1. Nb8CN7 (C2/m), +0.5% uniaxial strain along [100]: optB88-vdW density of states within about 0.4 eV of the Fermi level 0.285 states/eV per atom
2. antiperovskite AlCLa₃: GGA-PBEsol density of states within about 0.2 eV of the Fermi level 0.793 states/eV per atom
3. digallium pentatelluride (I4/m, no. 87): rev-vdW-DF2 volume 32.3 Å³/atom
4. GaPbTi₆ (P6̄m2, no. 187), uniaxial strain ε = +1% along [112̄0]: GGA-PBEsol (remark: doubtful) density of states within about 0.2 eV of the Fermi level 0.890 states/eV per atom
5. rubidium fluorosulfite (P2₁/m, no. 11), biaxially strained by -1% in the (001) plane: GGA-PBEsol lattice constant a 4.678 Å, lattice constant b 5.869 Å, lattice constant c 7.140 Å, density 2.976 g/cm³, mean distance to the nearest neighbour 1.825 Å, shortest distance from S to its first shell of neighbours 1.476 Å; vs lab value: RbSO2F (P21/m): a = 7.175, b = 5.859, c = 4.842 Å (on the paper's own axes)
6. Hf₂NbS₈Zr (P4̄m2, no. 115): GGA-PBE (remark: doubtful) density of states within about 0.4 eV of the Fermi level 0.322 states/eV per atom
7. Cu2ScAl3O8 (R-3m): MACE-MPA-0 (machine-learned potential) bulk modulus 163 GPa
8. GeN₄SiSn₂ (Pmc2₁, no. 26): HSE06@PBE calculated smallest direct gap 1.624 eV
9. As₃Ga₂In₃N₂ (R3m, no. 160): GGA-PBE volume 21.7 Å³/atom
10. BiNbO₆Rb₂ (Fm3̄m, no. 225): PET-OMAD-S (machine-learned potential) lowest optical phonon at the zone centre (negative if imaginary) 123.7 cm⁻¹
11. tantalum nitride (P6₃/mmc, no. 194), biaxially strained by -1.5% in the (112̄0) plane: RPBE calculated band gap 0.00 eV; vs lab value: unstrained TaN (ε, hexagonal, P-62m): band gap = 0 eV (a metal, no gap)
12. Sn₂TiZr (Pmn2₁, no. 31), biaxially strained by -2.25% in the (010) plane: LDA (remark: doubtful) density of states within about 0.2 eV of the Fermi level 0.378 states/eV per atom
13. CdMg₆Se₈Zn (C2/m, no. 12): HSE06@PBE calculated band gap 1.33 eV
14. NbZrTiN3 (P3m1): GGA-PBE density of states within about 0.2 eV of the Fermi level 0.393 states/eV per atom
15. Ca₂HfO₆Zr (P4mm, no. 99): MACE-MPA-0 (machine-learned potential) energy of formation -3.37 eV/atom
16. Br₈Ca₅Cl₂ (P4/n, no. 85): r2SCAN+rVV10 energy of formation -2.55 eV/atom
17. SeBr (Aea2), at 4 GPa: HSE06@PBE calculated smallest direct gap 1.783 eV
18. BST50 (Cm, no. 8), biaxially strained by +2% in the (001) plane: MACE-MPA-0+D3(BJ) (machine-learned potential) energy relative to the unstrained cell 5.025 meV/atom, mean in-plane stress, positive in tension 3.199 GPa
19. AlB₃N₃P (P3m1, no. 156): SevenNet-0 (machine-learned potential) (remark: doubtful: it includes the strain energy of another functional's geometry) energy of formation -0.27 eV/atom
20. TiSnS4 (I-4), -3% uniaxial strain along [001]: LDA (remark: doubtful) mean electronic relative permittivity 8.186
21. NiO₆Rb₂Si₂ (C222₁, no. 20): PBE+U lattice constant a 6.631 Å, lattice constant b 9.958 Å, lattice constant c 10.54 Å
22. CoMnNi₂ (Pmmm, no. 47), uniaxial ε_[001] = -4.5%, ε⊥ = 0: GGA-PBE mean distance to the nearest neighbour 2.385 Å, shortest distance from Co to its first shell of neighbours 2.406 Å, longest distance from Co to its first shell of neighbours 2.511 Å
23. AlCCrTi (P3m1, no. 156), uniaxial strain ε = +3% along [0001]: GGA-PBEsol mean transverse strain -0.615 %
24. Al₂AsP (R3m, no. 160), uniaxial strain ε = +0.75% along [112̄0]: HSE06@PBE calculated smallest direct gap 2.817 eV
25. TaAs (I41md): optB88-vdW calculated band gap 0.00 eV
26. Hf₂MgO₆Zn (R3, no. 146), biaxially strained by -0.8% in the (0001) plane: r²SCAN mean electron mass 1.54 m_e
27. HfTe2 (P-3m1), +2% biaxial strain in the (0001) plane, other dimensions held: rev-vdW-DF2 density of states within about 0.2 eV of the Fermi level 0.178 states/eV per atom, mean Fermi velocity 3.467 10⁵ m/s, energy relative to the unstrained cell 7.423 meV/atom, mean in-plane stress, positive in tension 1.863 GPa
28. RbKMn2F8 (C2/m): PBE+U volume 15.5 Å³/atom
29. Ge₃Si (P4̄m2, no. 115): GGA-PBE volume 23.1 Å³/atom
30. cobalt chloride, freestanding sheet, uniaxial Δa/a0 = +0.75%, with a the shortest lattice vector: GGA-PBEsol work function 6.01 eV
31. Ru3VO6 (R3): GGA-PBE (remark: doubtful) volume 10.4 Å³/atom
32. 1T-palladium ditelluride: GGA-PBE density of states within about 0.2 eV of the Fermi level 0.478 states/eV per atom